DFT results

Crystal  Space group  Case  Theory  Remark  Result  experiment
Ta3NbW2Ru2  Pmm2  -  DFT-LDA  -  density of states within about 0.2 eV of the Fermi energy 0.473 states/eV per atom  -
Cr8Os  I4/mmm  -  PET-OMat-S (machine-learned potential)  -  formation enthalpy 0.03 eV/atom  -
CoFe3PtNi  Pm  -  vdW-DF2  doubtful: it includes the strain energy of another functional's geometry  formation enthalpy 0.05 eV/atom  -
Ga3Al3P4Sb2  P3m1  on the lattice of Ga3Al3P4As2  r²SCAN  -  Hill shear modulus 45.46 GPa; aggregate Young's modulus Y (VRH) 119.0 GPa; elastic stiffness c11 172.1 GPa; elastic stiffness c12 70.68 GPa; elastic stiffness c13 64.00 GPa  -
CS2  Cmce  at 2 GPa  OFR2  doubtful: it includes the strain energy of another functional's geometry  enthalpy relative to the P42/mnm phase -23.11 meV/atom  -
D03 Fe3Si  -  -1.2% uniaxial strain along [001]  r²SCAN  -  density of states within about 0.2 eV of the Fermi energy 0.653 states/eV per atom; Fermi-surface average of v_F 4.435 10⁵ m/s; DOS spin polarization near E_F -45.41 %; largest local spin magnetic moment μ_spin 2.709 μ_B  unstrained Fe3Si (DO3 ordered, Fm-3m): ordered moment = 1.35 μB (for Fe, polarized neutron diffraction)
Ga2PSb  P3m1  -  DFT-LDA  -  theoretical bandgap energy 0.00 eV  -
HfZr3GeO10  R3m  -  GGA-PBEsol  -  CBM effective mass 3.32 m0  -
CoWAs2  P6_3/mmc  -  WC  -  density of states within about 0.2 eV of the Fermi energy 0.522 states/eV per atom  -
MnFeZn4  Immm  -  r²SCAN  -  bulk modulus B 109 GPa  -
ordered Hf0.5Zr0.5Co2  F-43m  -  SevenNet-l3i5 (machine-learned potential)  -  isotropic aggregate V_P 4.993 km/s; isotropic aggregate V_S 2.247 km/s; Debye temperature derived from elastic moduli 315.7 K  -
C6H4F4Br2Bi2  P-1  -  HSE06+D3  -  theoretical minimum direct energy gap 1.690 eV  -
V4CrTe4  I4/m  -  r²SCAN  -  volume per atom 20.6 Å^3/atom  -
Lu5CuSe6S2  R3m  -  BLYP  -  hole effective mass m_h* harmonically averaged over directions 0.832 m0  -
alpha-quartz SiO2  P3_221  -  LAK  -  theoretical minimum direct energy gap 6.857 eV  SiO2 (P42/mnm): optical gap = 8.75 eV (single crystal, 290 K, optical absorption threshold)
Au2CdGeSe2Te2  Fmm2  -  PET-OMAD-S (machine-learned potential)  -  formation enthalpy -0.09 eV/atom  -
Pt2Pd5  C2/m  -  optPBE-vdW  -  density of states within about 0.2 eV of the Fermi energy 1.991 states/eV per atom  -
RbMnSb  P4/nmm  on the lattice of RbMnAs  HSE  -  net spin moment 0.00 μ_B/atom  -
Co5Ni3  I-4m2  -  rev-vdW-DF2  -  density of states within about 0.2 eV of the Fermi energy 1.023 states/eV per atom; DOS spin polarization near E_F -69.23 %; largest local spin magnetic moment μ_spin 1.647 μ_B  -
Y2ScBN4  Pmmm  -  vdW-DF-C09  doubtful: it includes the strain energy of another functional's geometry  formation enthalpy -1.10 eV/atom  -
CrMnAl2  P4/mmm  -  HSEsol  doubtful  Hill shear modulus 46.41 GPa; aggregate Young's modulus Y (VRH) 115.7 GPa; elastic stiffness c11 166.3 GPa; elastic stiffness c12 20.79 GPa; elastic stiffness c13 71.72 GPa; elastic stiffness c33 70.63 GPa  -
Ti2Ta2Se7Te  Pm  -  rev-vdW-DF2  -  density of states within about 0.4 eV of the Fermi energy 0.479 states/eV per atom  -
Rh6Pt  C2/m  -0.8% uniaxial strain along [010]  PET-OMat-S (machine-learned potential)  -  E_strain 0.774 meV/atom; σ_uniaxial (tensile > 0) -2.187 GPa  -
ScGaInYN4  Pm  -  r²SCAN  -  CBM effective mass 0.35 m0  -
BiTaO4  Cmcm  -  HSE06+BSE  -  ground-state direct-exciton binding energy 0.718 eV; power reflection coefficient at 589 nm 14.50 %; RI at 589 nm 2.230  -
NbPdSi  Pnma  -1.2% biaxial strain in the (010) plane  r²SCAN  -  theoretical bandgap energy 0.00 eV  -
Mg2Sc2Pd3Pt9  Cm  Cm order with 42% unlike pairs  HISS  doubtful: it includes the strain energy of another functional's geometry  total energy with respect to the I4/mmm-ordered phase -3.474 meV/atom  -
YTiAu6  P1  P1 order with 67% unlike pairs  r²SCAN  -  formation enthalpy -0.54 eV/atom  -
MgV3N  Pm-3m  -  TPSS  -  net spin moment 0.30 μ_B/atom  -
Sc3VHf3N8  R-3m  -  MACE-MPA-0 (machine-learned potential)  -  elastic stiffness c44 138.4 GPa; polycrystalline Poisson's ratio ν (Hill average) 0.221; isotropic aggregate V_P 7.195 km/s; isotropic aggregate V_S 4.305 km/s; Debye temperature derived from elastic moduli 624.1 K  -
Cr2Ru3Cu  P4/mmm  -  GGA-PBEsol  -  formation enthalpy 0.19 eV/atom  -
InGa3N3Sb  P3m1  -  PET-MAD-S 1.6 (machine-learned potential)  doubtful: the cell is unstable against strain in DFT  bulk modulus B 71 GPa  -